First-principles data

Zr2Sn2TeS3Se4, nanosheet by GGA-PBE (remark: doubtful) → ionization potential (IP) 5.86 eV
HgZnTe2 in R3m, +2.4% biaxial strain in the (11-20) plane by MACE-MPA-0 (machine-learned potential) → strain energy 8.430 meV atom⁻¹, direction-averaged in-plane stress σ_ip (positive for tension) 1.655 GPa
TmV6GaGe5 in P-6m2, No. 187 by GGA-PBE → volume per atom 15.6 Å³ per atom
RbLuSeTe in Pmm2, No. 25 by PET-OMat-S (machine-learned potential) (remark: without LO-TO splitting) → highest Γ-point phonon frequency 173 cm⁻¹
wurtzite HgS in P63mc, -3.6% uniaxial strain along [11-20] by PET-MAD-S 1.6 (machine-learned potential) → strain energy 4.027 meV atom⁻¹, stress along the uniaxial loading direction (positive for tension) -1.348 GPa
WV3Se7Te in P3m1, No. 156 by PBE+D3(BJ) → volume per atom 20.0 Å³ per atom
Li2AgPb in F-43m, No. 216 by RPBE+SOC → volume per atom 20.1 Å³ per atom [observed: volume = 18.61 Å³/atom (diffraction)]
HfZr3Se8 in P-3m1, -0.8% biaxial strain in the (0001) plane by PBE+D3(BJ) → strain energy 1.339 meV atom⁻¹, direction-averaged in-plane stress σ_ip (positive for tension) -1.119 GPa
TiHf2NbO8 in P2, -0.75% uniaxial strain along [010] by MACE-MPA-0 (machine-learned potential) → volume per atom 13.5 Å³ per atom
SnW3Se6Te2 in Pm, No. 6 by GGA-PBE (remark: doubtful: it includes the strain energy of another functional's geometry) → enthalpy of formation -0.15 eV per atom
MgCu7O8 in Pm, No. 6 by GGA-PBEsol → density 5.548 g/cm3, nearest-neighbor distance averaged over all atoms 1.926 Å, lattice parameter a 5.447 Å, lattice constant b 3.187 Å, lattice parameter c 10.46 Å, cell angle beta (conventional cell) 100.2 degrees
CoNi2Cu2 in R3m, No. 160, -1% biaxial strain in the (0001) plane by GGA-PBEsol → volume per atom 10.6 Å³ per atom
indium(II) telluride (InTe) in P6_3/mmc, No. 194 by GGA-PBE → volume per atom 31.1 Å³ per atom [observed: InTe (Fm-3m): volume = 29.22 Å³/atom (diffraction)]
In3GaO6 in R3, No. 146, +2% biaxial strain in the (0001) plane by GGA-PBEsol → volume per atom 12.2 Å³ per atom
CaMg9Co2 in P6/mmm, No. 191, +1.6% uniaxial strain along [1-100] by GGA-PBEsol → volume per atom 22.1 Å³ per atom
Cd2ZnCl6, nanosheet, +3.6% biaxial strain in its plane by DFT-LDA → nearest-neighbor distance averaged over all atoms 2.490 Å, separation of the outermost nuclei along the surface normal 2.667 Å, minimum distance from Cl to its nearest neighbors 2.454 Å, longest Cl–X distance (X = first-shell neighbor) 2.614 Å